DFT results

HSE06 run on In3Al3Se2S4 [P1, no. 1] finished: theoretical Eg = 0.81 eV
AM05 run on Al6CuRh2Pt3 [Cmmm, no. 65] (remark: doubtful: it includes the strain energy of another functional's geometry) finished: formation energy per atom = -0.88 eV per atom
r2SCAN run on BiY2O2 [I4/mmm, no. 139], +1.2% uniaxial strain along [100] finished: volume per atom = 20.2 Å3/atom
HSE06 run on Zn2BaSi [P6_3/mmc, no. 194] finished: theoretical Eg = 0.00 eV
HSE06 run on BaSr2AlO4F [I4/mcm], -2.4% biaxial strain in the (110) plane, other dimensions held finished: theoretical Eg = 6.21 eV
PBEsol run on Pt3Rh2Fe [Cm, no. 8], on the lattice of FeCo2Pt3 finished: electronic DOS in a window of about ±0.2 eV centered on the Fermi energy = 1.345 states/eV per atom, spin polarisation near the Fermi level = 2.06 %, maximum local spin moment = 2.579 μB
PET-MAD-S 1.6 (machine-learned potential) run on Pb3Sn2Si3 [Amm2, no. 38], -0.75% biaxial strain in the (001) plane finished: strain-induced change in total energy = 0.764 meV per atom, average of the two in-plane principal stresses (tension taken as positive) = -0.523 GPa
LDA run on Sn2SBr2 [R-3m, no. 166] finished: volume per atom = 27.6 Å3/atom
r2SCAN+D3(BJ) run on C8H5ClN4 [P-1, no. 2], at 4.5 GPa finished: hole effective mass mh* harmonically averaged over directions = 1.161 m_e
PBEsol run on InCu2AuCo2 [P3m1, no. 156], at 16 GPa finished: net spin moment = 0.29 μB/atom
PBEsol run on ordered HgSe0.2Te0.8 [I-4m2, no. 119] finished: formation energy per atom = -0.15 eV per atom
HSE06 run on Hg2MgS3 [Cc, no. 9], +2.4% uniaxial strain along [010], other dimensions held finished: theoretical direct band gap = 1.554 eV, strain-induced change in total energy = 3.916 meV per atom, applied uniaxial stress (σ > 0 for tension) = 2.098 GPa
rigid-ion Morse (force field) run on 9R perovskite BaSiO3 finished: volume per atom = 12.3 Å3/atom
r2SCAN run on Cr2NiScO6 [R3, no. 146], -3.6% uniaxial strain along [11-20], other dimensions held finished: electronic DOS in a window of about ±0.2 eV centered on the Fermi energy = 0.414 states/eV per atom, spin polarisation near the Fermi level = 99.99 %, maximum local spin moment = 2.604 μB, strain-induced change in total energy = 15.37 meV per atom, applied uniaxial stress (σ > 0 for tension) = -13.65 GPa
HSE06 run on TlRb2As [Amm2, no. 38] finished: volume per atom = 40.6 Å3/atom
PET-OMat-S (machine-learned potential) run on Ru3MnTi2 [P4/mmm, no. 123] finished: incompressibility = 192 GPa
SevenNet-0 (machine-learned potential) run on Zn3HgBe3Se7 [R3m, no. 160] (remark: without LO-TO splitting) finished: highest optical phonon frequency at Γ = 516 cm⁻¹
mBJ run on Hg2Mg2S3Se [R3m, no. 160] finished: E_onset (α = 10 μm⁻¹) = 2.935 eV, reflectivity at 589 nm = 16.54 %, real part of the complex refractive index at 589 nm = 2.342, extinction coefficient k at 589 nm = 0.236, real part of the complex refractive index at 193 nm = 2.543, extinction coefficient k at 193 nm = 0.735
PBEsol run on Cs2LiCoF6 [P-3m1] finished: net spin moment = 0.40 μB/atom
HSE06+D3 run on ordered BCl0.5Br2.5 [Pm, no. 6], at 1 GPa finished: lattice parameter along the a axis = 6.291 angstrom, b-axis lattice constant = 6.708 angstrom, c-axis lattice parameter = 6.318 angstrom, calculated density = 3.276 g/cm^3, average nearest-neighbor distance ⟨dNN⟩ = 1.849 angstrom, minimum first-shell distance around B = 1.726 angstrom
PBE0-1/3 run on AlCsS2 [C2/c, no. 15], -0.75% uniaxial strain along [010] finished: theoretical direct band gap = 5.825 eV
rVV10 run on XeF2 [I4/mmm], at 4 GPa (remark: without LO-TO splitting) finished: highest optical phonon frequency at Γ = 465 cm⁻¹
rVV10 run on Si6H14O5 [C2, no. 5], at 3 GPa finished: volume per atom = 10.2 Å3/atom
rVV10 run on SbPSe [P4/nmm, no. 129] (remark: doubtful) finished: electronic DOS in a window of about ±0.2 eV centered on the Fermi energy = 0.437 states/eV per atom
HSE06 run on CuPd4Mn [P-1, no. 2] finished: theoretical Eg = 0.00 eV
HSE03 run on GaCoRuTa [P4/nmm, no. 129] (remark: doubtful: it includes the strain energy of another functional's geometry) finished: relative energy E_rel (reference: F-43m ordering) = 111.7 meV per atom
HSEsol run on CdMnGe [P4/nmm] finished: volume per atom = 18.7 Å3/atom
PBEsol run on TiUCsTe5 [Pmma, no. 51], +0.8% biaxial strain in the (001) plane finished: lattice parameter along the a axis = 6.115 angstrom, b-axis lattice constant = 8.423 angstrom, c-axis lattice parameter = 10.04 angstrom, calculated density = 6.786 g/cm^3, average nearest-neighbor distance ⟨dNN⟩ = 3.015 angstrom, minimum first-shell distance around Ti = 2.774 angstrom [expt.: TiUCsTe5 (Pmma): a = 6.13, b = 8.24, c = 10.363 Å (single crystal, 113 K, single-crystal X-ray diffraction, on the paper's own axes)]
PET-OMat-S (machine-learned potential) run on VKS2 [R3m, no. 160] (remark: without LO-TO splitting) finished: highest optical phonon frequency at Γ = 293 cm⁻¹
HSE12 run on S [Pnnm, no. 58], +2.4% biaxial strain in the (010) plane finished: theoretical Eg = 3.59 eV [expt.: unstrained S (Fddd): band gap 2.65 eV (direct)]
r2SCAN run on ZnRh3La2 [R-3m, no. 166] finished: theoretical Eg = 0.00 eV
PBEsol run on RhLi3H6 [C2/m, no. 12] finished: theoretical Eg = 2.95 eV